With r2SCAN, at 300 K with vibrations, we obtain for Zr3Nb2Ge3B in No. 193 a volume at 300 K with vibrations by r2SCAN of 16.92 Å³ per atom.
Calculations on LaNi2P2 in No. 139 with r2SCAN, at 300 K with vibrations yield a volume at 300 K with vibrations by r2SCAN of 16.15 Å³ per atom. When it is measured, the volume is 15.47 Å³/atom (diffraction).
Calculations on K3BaSbTe in No. 51 with r2SCAN+rVV10, at 300 K with vibrations yield a volume at 300 K with vibrations by r2SCAN of 38.59 Å³ per atom.
With r2SCAN, at 300 K with vibrations, we obtain for LaRhSi3 in No. 107 a volume at 300 K with vibrations by r2SCAN of 18.20 Å³ per atom.
Calculations on ZnAl2S4 in No. 121 with r2SCAN, at 300 K with vibrations yield a volume at 300 K with vibrations by r2SCAN of 20.88 Å³ per atom. Measurements on ZnAl2S4 (Fd-3m) find a volume of 17.88 Å³/atom (diffraction).
With r2SCAN, at 300 K with vibrations, we obtain for NiSi2P3 in No. 44 a volume at 300 K with vibrations by r2SCAN of 17.26 Å³ per atom.
With r2SCAN, at 300 K with vibrations, we obtain for Hf2Zr3Ir3N in No. 193 a volume at 300 K with vibrations by r2SCAN of 17.16 Å³ per atom.
With r2SCAN, at 300 K with vibrations, we obtain for LuRhC2 in Amm2 a volume at 300 K with vibrations by r2SCAN of 12.83 Å³ per atom.
Calculations on Sr2MnSi2O7 in No. 113 with r2SCAN, at 300 K with vibrations yield a volume at 300 K with vibrations by r2SCAN of 14.38 Å³ per atom. When it is measured, the volume is 14.21 Å³/atom (293 K, diffraction).
With r2SCAN, at 300 K with vibrations, we obtain for ReAlSi in I4mm a volume at 300 K with vibrations by r2SCAN of 13.57 Å³ per atom.
With r2SCAN, at 300 K with vibrations, we obtain for SrHgPb in No. 186 a volume at 300 K with vibrations by r2SCAN of 31.23 Å³ per atom.
With r2SCAN, at 300 K with vibrations, we obtain for SrHF in P-62m a volume at 300 K with vibrations by r2SCAN of 15.46 Å³ per atom.
Calculations on SrS3 in No. 113 with r2SCAN, at 300 K with vibrations yield a volume at 300 K with vibrations by r2SCAN of 23.09 Å³ per atom.
Calculations on MgTcP in P4/nmm with r2SCAN, at 300 K with vibrations yield a volume at 300 K with vibrations by r2SCAN of 16.29 Å³ per atom.
With r2SCAN, at 300 K with vibrations, we obtain for Zr2BN in No. 63 a volume at 300 K with vibrations by r2SCAN of 12.99 Å³ per atom.
Calculations on langbeinite K2Mg2(SO4)3 with r2SCAN, at 300 K with vibrations yield a volume at 300 K with vibrations by r2SCAN of 13.11 Å³ per atom. As measured, K2Mg2(SO4)3 (P213) has a volume of 12.84 Å³/atom (diffraction).
With r2SCAN, at 300 K with vibrations, we obtain for La4Ge3 in No. 220 a volume at 300 K with vibrations by r2SCAN of 29.92 Å³ per atom.
Calculations on AcTeBr in No. 129 with r2SCAN, at 300 K with vibrations yield a volume at 300 K with vibrations by r2SCAN of 34.05 Å³ per atom.
With r2SCAN, at 300 K with vibrations, we obtain for LaCo4B4 in No. 86 a volume at 300 K with vibrations by r2SCAN of 10.63 Å³ per atom.
Calculations on Y2S3 in No. 167 with r2SCAN, at 300 K with vibrations yield a volume at 300 K with vibrations by r2SCAN of 25.59 Å³ per atom. In experiments on Y2S3 (P21/m), the volume is 23.57 Å³/atom (293 K, diffraction).
Calculations on Nb2BN in Cmcm with r2SCAN, at 300 K with vibrations yield a volume at 300 K with vibrations by r2SCAN of 11.14 Å³ per atom.